Task: estimate the r2SCAN result for orthorhombic AuCaSr2 (010) (Pnma) (5.2 Å film).
Answer: work function 2.39 eV

Q: What does PBEsol give for a neutral vacancy on the Ni sublattice in rhombohedral Cu2NiSr (R3m) (32-atom cell)?
A: The electronic density of states near the Fermi level (within about 0.4 eV) is 0.507 states/eV per atom.

Q: What does vdW-DF3-opt2 give for monoclinic S3SeSn4Te4 (Cm) (remark: doubtful: it includes the strain energy of another functional's geometry)?
A: The ΔE_mix vs. P21/m SnSTe and P21/m SnSeTe is 0.468 meV atom⁻¹.

Q: What does r2SCAN give for hexagonal AlNiTh (P-62m)?
A: The electronic density of states near the Fermi level (within about 0.2 eV) is 0.396 states/eV per atom.

In the lab, H4Al2Si2O9 (P1) shows a volume of 9.67 Å³/atom (2 K, diffraction).
Task: estimate the HSE06+D3 result for H4Al2Si2O9 (P1).
Answer: V/N 9.6 Å³/atom

Task: estimate the BEEF-vdW result for orthorhombic Ba2LaO3 (010) (Immm) (10.6 Å film) (remark: doubtful: it includes the strain energy of another functional's geometry).
Answer: surface energy γ 0.34 J/m2

Task: estimate the HSE06 result for a neutral vacancy on the Mg sublattice in rhombohedral MgS2Sc (R-3m) (28-atom cell, from the pure elements) (remark: doubtful: it includes the strain energy of another functional's geometry).
Answer: defect formation enthalpy ΔH_f -0.68 eV

Q: What does r2SCAN+D3(BJ) give for orthorhombic Ru2Si (Pnma)?
A: The formation energy from the elements is -0.44 eV/atom.

Q: What does r2SCAN give for a neutral vacancy on the Pb sublattice (site 1 of 3) in orthorhombic Pb4SSe3 (Pmm2) (32-atom cell) (remark: doubtful)?
A: The net spin magnetisation per cell is 0.000 Bohr magnetons.

Task: estimate the SG4 result for In7GaAl2P6As4 (C2).
Answer: orientationally averaged effective hole mass (harmonic average) 0.137 m0 and ΔE_mix vs. I-4m2 In4AlP3As2 and I-4m2 Ga4AlP3As2 4.554 meV atom⁻¹

Q: What does r2SCAN0 give for monoclinic HfMg3N6Ti2 (C2/m)?
A: The calculated largest gap near E_F is 2.458 eV and the calculated energy gap between occupied and unoccupied states is 2.458 eV.

Q: What does PBEsol give for hexagonal AlCu3Nb2 (P6_3/mmc)?
A: The electronic density of states near the Fermi level (within about 0.4 eV) is 1.108 states/eV per atom, the spin polarization near E_F is -11.56 % and the max. atomic spin moment m_s is 0.277 Bohr magnetons.

Q: What does BEEF-vdW give for tetragonal CuGe2IrLa (100) (I-4m2) (6.3 Å film) (remark: doubtful: it includes the strain energy of another functional's geometry)?
A: The surface energy γ is 1.15 J/m2.

Experimentally, Co0.25Pt0.75 (Pm-3m) has a saturation moment per atom of 0.7 μB.
Task: estimate the r2SCAN result for CoPt3 (Pmmm).
Answer: net magnetic moment μ 0.77 μB per atom

Task: estimate the N12 result for the (100) surface of AgCuAl2Te4 (I-42m) (6.1 Å film).
Answer: CBM depth below vacuum 3.94 eV

Task: estimate the r2SCAN+SOC result for Pb substituting for Ag (next to 8 Ag, 3 Mg and 1 Y) in MgYAg6 (C2/m) (8.33% Pb).
Answer: electronic density of states near the Fermi level (within about 0.4 eV) 0.323 states/eV per atom

Task: estimate the PBEsol result for tetragonal MoRuV (100) (P4/nmm) (4.5 Å film).
Answer: spin polarization near E_F 24.50 % and max. atomic spin moment m_s 0.926 Bohr magnetons

Q: What does r2SCAN+D3(BJ) give for monoclinic Bi2Sb2SeTe5 (P2/m)?
A: The strong-absorption onset (α = 10 μm⁻¹) is 1.117 eV, the optical reflectivity at a wavelength of 589 nm is 62.65 %, the index of refraction n for 589 nm light is 5.769, the index of refraction n for 193 nm light is 1.128 and the imaginary refractive index (193 nm) is 1.131.

Q: What does HSEsol give for a neutral Mg vacancy in Mg3Y3IrAgCu (P3) (27-atom cell)?
A: The electronic density of states near the Fermi level (within about 0.4 eV) is 0.623 states/eV per atom.

Q: What does PET-OMAD-S (machine-learned potential) give for a neutral La vacancy (15-fold site) in Mg3La4 (P2/m) (28-atom cell, Mg-rich)?
A: The defect formation enthalpy ΔH_f is 0.94 eV.

Task: estimate the PET-OMat-S (machine-learned potential) result for trigonal Mg2Pd3Sn (10-10) (P-3m1) (15.6 Å film).
Answer: surface energy γ 1.02 J/m2

Q: What does LDA give for monoclinic GaTe5Y6 (C2/m) (remark: doubtful: it includes the strain energy of another functional's geometry)?
A: The formation energy from the elements is -1.36 eV/atom.

Q: What does PBEsol give for a Sn-on-Al substitution (site 2 of 3) in orthorhombic Al3Cu3Ti2 (Pmmm) (1 in 12)?
A: The electronic density of states near the Fermi level (within about 0.4 eV) is 0.686 states/eV per atom.

Task: estimate the HSEsol result for monoclinic CoSc5 (100) (C2/m) (15.2 Å film).
Answer: work function 3.21 eV

Q: What does r2SCAN give for hexagonal AlB16Ga7 (P6/mmm)?
A: The electronic density of states near the Fermi level (within about 0.4 eV) is 0.147 states/eV per atom.

Q: What does HSE06 give for tetragonal CoFePt (110) (I4mm) (9.5 Å film)?
A: The work function is 4.59 eV.

Task: estimate the PBEsol result for an Al-on-B substitution in tetragonal B4BaPt4 (I4/m) (1 in 12).
Answer: electronic density of states near the Fermi level (within about 0.4 eV) 0.255 states/eV per atom

Q: What does B3LYP give for trigonal C2HfSi (P3m1)?
A: The calculated largest gap near E_F is 1.980 eV and the calculated energy gap between occupied and unoccupied states is 1.980 eV.

Q: What does r2SCAN+D4 give for rhombohedral Al2La2Se (11-20) (R-3m) (8.7 Å film)?
A: The electronic density of states near the Fermi level (within about 0.2 eV) is 0.593 states/eV per atom.

Q: What does HSE06 give for Ba3Fe2O8 (R-3m)?
A: The calculated energy gap is 0.00 eV.

Task: estimate the r2SCAN result for a Ca-on-Y substitution (site 1 of 3) in rhombohedral In2N7Sc2Y3 (R3m) (1 in 9).
Answer: cell parameter a 3.356 Å, lattice constant c 56.44 Å, ⟨d⟩ from the doped site to its 6 NNs 2.454 Å and lattice volume change on a per-atom basis -0.010 %

Q: What does PBEsol give for hexagonal Pd2PtSn3Y3 (10-10) (P-62m) (19.3 Å film)?
A: The work function is 3.33 eV.